First-principles data

Q: What does PBEsol give for rhombohedral YMg2SbO6 (#148)?
A: The cell volume per atom is 12.5 Å3/atom.

Task: estimate the MACE-MPA-0 (machine-learned potential) result for cubic AuCuV6 (#200).
Answer: cell volume per atom 13.8 Å3/atom

Q: What does PET-OMat-S+D3(BJ) (machine-learned potential) give for trigonal ZnMg5Te6 (#157)?
A: The cell volume per atom is 32.2 Å3/atom.

Task: estimate the HSE06 result for orthorhombic Ta2AlScO8 (#44).
Answer: cell volume per atom 11.1 Å3/atom

Task: estimate the PBEsol result for orthorhombic AuAs (#74).
Answer: cell volume per atom 19.7 Å3/atom

Task: estimate the rVV10 result for monoclinic Sn2CdI3Br3 (#8).
Answer: cell volume per atom 36.3 Å3/atom

Q: What does r2SCAN+D3(BJ) give for trigonal GaInTe2 (#156) ((0001) in-plane biaxial strain of +2.4%)?
A: The cell volume per atom is 34.1 Å3/atom.

In the lab, ZrRu (Pm-3m) shows a volume of 17.16 Å³/atom (diffraction).
Q: What does PBEsol give for B2 ZrRu?
A: The cell volume per atom is 16.9 Å3/atom.

Task: estimate the PBEsol result for tetragonal In3RuFe2 (#123).
Answer: cell volume per atom 15.7 Å3/atom

Q: What does SOGGA give for ZrMo2CN2 (Imm2)?
A: The cell volume per atom is 10.7 Å3/atom.

Task: estimate the r2SCAN+rVV10 result for BeHgZn3S3Te2 (Cm).
Answer: cell volume per atom 22.5 Å3/atom

Task: estimate the PET-MAD-S 1.6 (machine-learned potential) result for tetragonal Sn2Ga4TeS (#82).
Answer: cell volume per atom 27.6 Å3/atom

Task: estimate the WC result for trigonal In6PBi4Sb (#156).
Answer: cell volume per atom 34.8 Å3/atom

Q: What does r²SCAN give for cubic AgNi3N (#221)?
A: The cell volume per atom is 10.9 Å3/atom.

Task: estimate the MACE-MPA-0 (machine-learned potential) result for tetragonal W7Ta (#123).
Answer: cell volume per atom 16.3 Å3/atom

Measurements on SiC (R3m) find a volume of 10.36 Å³/atom (diffraction).
Task: estimate the PET-OMAD-S+D3(BJ) (machine-learned potential) result for orthorhombic silicon carbide (#65).
Answer: cell volume per atom 14.1 Å3/atom